Computed values

Crystal; Symmetry; System; experimental value; Theory; Remark; Result
Hf3 Pt1 Se8; P-3m1; neutral platinum on the selenium site (site 4 of 4), 48-atom cell; -; rVV10; doubtful: the result may have an error that comes from the set-up or the analysis; mean density of states in a window of roughly ±0.4 eV centred on E_F 0.135 states/eV per atom
La2 Sn2 Sr1; P4/mbm; lead replacing tin, 1 in 12; -; BEEF-vdW; doubtful: it includes the strain energy of another functional's geometry; substitution energy E_sub 0.4 eV
Ni1 Si2 Zr1; Cmcm; cobalt replacing nickel, 1 in 8; -; MACE-MPA-0 (machine-learned potential); -; substitution energy E_sub 0.1 eV
KIrF6 (potassium hexafluoroiridate(V)); R-3m; (11-20) surface, 11.4 Å film; -; HISS; -; theoretical band gap E_g 2.6 eV
Co1 Mn4 Ti5(110); P4/mmm; 6.2 Å film; -; DFT-r2SCAN; doubtful; net magnetic moment μ 0.7 μB per atom
Ce1 Ni1 Zn1(10-10); P-62m; 11.9 Å film; -; DFT-PBEsol; -; theoretical band gap E_g 0.0 eV
Al5 Co4 Ni1(110); P4/mmm; 6.0 Å film; -; SG4; -; E_vac − E_F 4.8 eV
YB2C2; I4/mcm; (101) surface, 6.4 Å film; -; r2SCAN+D3(BJ); -; mean density of states in a window of roughly ±0.2 eV centred on E_F 0.315 states/eV per atom
PtNi5Al6; Cmmm; neutral Ni vacancy (site 2 of 3), 36-atom cell; -; DFT-r2SCAN; -; "average nearest-neighbor outward relaxation at the defect site -0.053 angstrom; largest displacement magnitude among host-lattice atoms 0.070 angstrom"
RbVO3 (rubidium metavanadate); Pbcm; (010) surface, 11.3 Å film; bulk RbVO3 (Pbcm): band gap 3.1 eV (powder, 295 K, diffuse reflectance); DFT-HSE06; doubtful: the run may have ended in a false, metastable or unconverged electronic or spin state; theoretical band gap E_g 4.6 eV
Al2 O5 Sr2; Ima2; -; -; DFT-PBEsol; -; electron effective mass m* 0.43 m_0
Al5 Ga1 P3 Sb3; Pmm2; nitrogen replacing phosphorus (site 2 of 2), 1 in 6; -; DFT-r2SCAN; -; substitution energy E_sub 0.5 eV